MgZn3Se2STe (Cm) / TPSSh / calculated band gap E_g: 2.01 eV
BaZnO2 (barium zincate) (P3121), -2% strain applied along the [1-100] axis / Hartree-Fock / volume per atom: 17.5 Å^3/atom; vs measured: unstrained BaZnO2 (P3121): volume = 16.84 Å³/atom (diffraction)
Al3PAs2 (Imm2) / DFT (PBEsol) (remark: without LO-TO splitting) / highest optical phonon frequency at Γ: 417 cm-1
SrLaPt2Ge6 (Amm2) / DFT (PBEsol) / min. optical phonon freq. at Γ (imag. as negative): 71.88 cm-1
GaAl2NP2 (Cm) / revTPSS / calculated band gap E_g: 0.45 eV
TlGa3Al2P6 (P3m1) / DFT (r2SCAN) (remark: doubtful) / electron effective mass: 0.36 m0
Nb4VMo (P-3m1) / r2SCAN+SOC / density of electronic states g(E) within roughly 0.2 eV on either side of the Fermi level: 1.262 states/eV per atom
GeAlSbSe (P3m1) / AFQMC / E_coh: 3.662 eV atom⁻¹